DFT results

Formula & Symmetry & System & Method & Remark & Result & observed \\
\hline
ZrMoO4 & Cmmm & (100) surface, 10.0 Å film & DFT (PBEsol) & - & surface energy 1.17 J/m2 & - \\
Si3Ge2Sn & Cm & (010) surface, 6.0 Å film, hydrogen-capped & r2SCAN meta-GGA & - & surface energy relative to the bulk and H2 molecules 0.226 J/m² & - \\
trigonal Mg$_{2}$SiO$_{4}$ (magnesium orthosilicate) & P$\bar{3}$m1, #164 & point defect $\mathrm{Sb_{Si}}$, sublattice concentration 1/6 & HSE06 hybrid DFT & - & calculated widest gap near the Fermi level 2.927 eV; calculated gap between filled and empty levels 1.474 eV; net spin moment of the cell 1 μB; largest spin moment on one atom 0.303 μB & undoped Mg2SiO4 (forsterite, Pnma): band gap 8.8 eV \\
Ti3Nb3Ge4 & C2 & Al substituting for Ge (site 1 of 3), 1 in 12 & r2SCAN+SOC & - & density of states within about 0.4 eV of the Fermi level 0.431 states/eV per atom & - \\
ScPd2Cu & Fmmm & - & r2SCAN meta-GGA & - & calculated band gap 0.00 eV & - \\
SrRuGe3 & P63/mmc & (11-20) surface, 12.3 Å film & r2SCAN+SOC & - & density of states within about 0.4 eV of the Fermi level 0.446 states/eV per atom & - \\
orthorhombic Fe$_{2}$Co$_{3}$PtNi$_{2}$ & Cmmm, #65 & - & r2SCAN+rVV10 & doubtful: it includes the strain energy of another functional's geometry & formation energy -0.13 eV/atom & - \\
PtCaH4 & - & (001)-cut slab, ca. 10 Å thick, in the ordered crystal's own setting, outermost H sites occupied by Br & DFT (PBEsol) & - & calculated band gap 0.00 eV & - \\
triclinic Sb$_{2}$InS$_{4}$Cl & P$\bar{1}$, #2 & - & PET-OMAD-S (machine-learned potential) & - & volume 21.8 Å³/atom & Sb2InS4Cl (C2/m): volume 24.32 Å³/atom (293 K, diffraction) \\
tetragonal MgZr$_{2}$Al & P4/mmm, #123 & neutral point defect $\mathrm{Al_{Mg}}$, 36-atom supercell & DFT (PBEsol) & - & density of states within about 0.4 eV of the Fermi level 0.744 states/eV per atom & - \\
MgZr3Co2 & P4/mmm & (110) surface, 6.5 Å film & r2SCAN meta-GGA & doubtful & density of states within about 0.2 eV of the Fermi level 0.702 states/eV per atom & - \\
TiTaGe & I4/mmm & (001) surface, 21.2 Å film & HSE06 hybrid DFT & - & density of states within about 0.2 eV of the Fermi level 0.422 states/eV per atom & - \\
hexagonal Mg$_{3}$YSc$_{3}$ & P6$_{3}$/m, #176 & (0001) surface, film 5.2 angstroms in thickness & DFT-LDA & - & work function 3.65 eV & - \\
tetragonal YBiV$_{2}$O$_{8}$ & I$\bar{4}$m2, #119 & (100) surface, film 3.6 angstroms in thickness & DFT (PBEsol) & - & surface energy 0.51 J/m2 & - \\
orthorhombic Sr$_{2}$Au$_{5}$Al$_{5}$ & Pmmm, #47 & point defect $\mathrm{Ga_{Al}}$ (next to 3 Al and 5 Au), sublattice concentration 1/10 & r2SCAN meta-GGA & - & lattice constant a 4.350 Å; lattice constant b 5.556 Å; lattice constant c 9.955 Å; mean distance from the doped site to its 8 nearest neighbours 2.786 Å; change in volume per atom 0.033 % & - \\
tetragonal Sc$_{5}$Pd$_{4}$Zn & P4/mmm, #123 & neutral point defect $\mathrm{Sc_{Zn}}$, 40-atom cell, chemical potentials of the pure elements & r2SCAN meta-GGA & - & formation energy 1.83 eV & - \\
monoclinic ordered GaTe$_{0.375}$Se$_{0.625}$ & Pm, #6 & neutral point defect $\mathrm{Te_{i}}$, 32-atom cell, chemical potentials of the pure elements & r2SCAN+rVV10+SOC & doubtful: it includes the strain energy of another functional's geometry & formation energy 1.96 eV & - \\
PoBiBr & P3m1 & sheet, 2 layers & rVV10 & doubtful & ionization potential 4.49 eV & - \\
tetragonal Zr$_{2}$Ni$_{2}$GeSb & I$\bar{4}$2d, #122 & (110) surface, film 8.4 angstroms in thickness & DFT (PBEsol) & - & work function 4.19 eV & - \\
rhombohedral ZnO (zinc oxide) & R3m, #160 & (11$\bar{2}$0) surface, film 9.7 angstroms in thickness & GAM & - & calculated band gap 1.57 eV & bulk ZnO (wurtzite, P63mc): band gap 3.37 eV (bulk) \\
cristobalite-type germanium dioxide & P4$_{1}$2$_{1}$2, #92 & (001) surface, film 10.8 angstroms in thickness & r2SCAN meta-GGA & - & electron affinity 5.64 eV & - \\
Mg2Au3Bi & P4/mmm & (101) surface, 12.7 Å film & optB88-vdW & - & work function 4.09 eV & - \\
tetragonal Ti$_{4}$CoPd & P4/mmm, #123 & - & r2SCAN+rVV10 & doubtful: it includes the strain energy of another functional's geometry & formation energy -0.37 eV/atom & - \\
β-arsenic telluride & R$\bar{3}$m, #166 & point defect $\mathrm{Rh_{Te}}$ (6-fold site), sublattice concentration 1/21 & HLE16 & - & calculated gap between filled and empty levels 0.000 eV & - \\